Ti2W5 (#166); DFT-HSE06; electronic density of states near the Fermi level (within about 0.2 eV) 0.739 states/eV per atom
Nb2TaMo (#12), at the lattice parameters of Nb2WMo; DFT-HSE06; electronic density of states near the Fermi level (within about 0.2 eV) 0.949 states/eV per atom; average Fermi velocity 6.262 10⁵ m/s
CeCuGe (#194); GAM (remark: doubtful: it relaxed to a cell whose proportions differ from the given one's by over 8%); electronic density of states near the Fermi level (within about 0.2 eV) 2.815 states/eV per atom; spin polarisation of the electronic states near the Fermi level 81.31 %; maximum site-projected spin moment 1.009 Bohr magnetons; vs observed: ordered moment = 1.11 μB (for Ce, 1.5 K, neutron powder diffraction)
BaIn2Ga2 (I4/mmm), +1.2% biaxial strain in the (110) plane; DFT-HSE06; electronic density of states near the Fermi level (within about 0.2 eV) 0.220 states/eV per atom; E(ε) − E(0) 2.181 meV per atom; average in-plane normal stress (+ tensile, − compressive) 1.065 GPa
ScAgZnSn (#47); WC; electronic density of states near the Fermi level (within about 0.2 eV) 0.501 states/eV per atom; average Fermi velocity 6.109 10⁵ m/s
La5Si (#65); LDA (VWN); electronic density of states near the Fermi level (within about 0.2 eV) 1.329 states/eV per atom
BaCaCdAg (#38); DFT-HSE06; electronic density of states near the Fermi level (within about 0.2 eV) 0.629 states/eV per atom; average Fermi velocity 4.559 10⁵ m/s
WNbS2Se2 (P-6m2); rVV10; electronic density of states near the Fermi level (within about 0.2 eV) 0.482 states/eV per atom; polycrystalline shear modulus in the Voigt-Reuss-Hill approximation 27.79 GPa; modulus of elasticity (Hill average) 70.80 GPa; elastic stiffness constant C11 166.2 GPa; elastic stiffness constant C12 52.25 GPa; elastic stiffness constant C13 12.72 GPa
ScRhGa (#187); DFT-r2SCAN; electronic density of states near the Fermi level (within about 0.2 eV) 0.578 states/eV per atom; average Fermi velocity 4.867 10⁵ m/s; direction-averaged Drude plasma frequency 4.898 eV; ħω_p,ab 5.615 eV; free-carrier plasma energy in the c direction 2.983 eV; ρ0λ averaged over transport directions 11.58 10⁻¹⁶ Ω m²
CeFeGe3 (#107), uniaxial strain ∥ [001]: +2%; DFT-HSE06; electronic density of states near the Fermi level (within about 0.2 eV) 0.398 states/eV per atom; E(ε) − E(0) 3.499 meV per atom; axial stress under uniaxial loading (tensile positive) 3.145 GPa
CaPtPb2O6 (#65), +4.5% [100] uniaxial strain, lateral dimensions fixed; MS-B86bl (remark: doubtful: the average over energy may be far from the value at the Fermi level itself, and can even change the other way); electronic density of states near the Fermi level (within about 0.2 eV) 0.373 states/eV per atom
Y4BiP2Se (#10); DFT-PBEsol; electronic density of states near the Fermi level (within about 0.2 eV) 0.279 states/eV per atom; polycrystalline shear modulus in the Voigt-Reuss-Hill approximation 50.43 GPa; modulus of elasticity (Hill average) 125.2 GPa; Hill-averaged Poisson ratio 0.241; polycrystalline longitudinal elastic wave velocity vl 4.947 km/s; polycrystalline shear wave velocity 2.890 km/s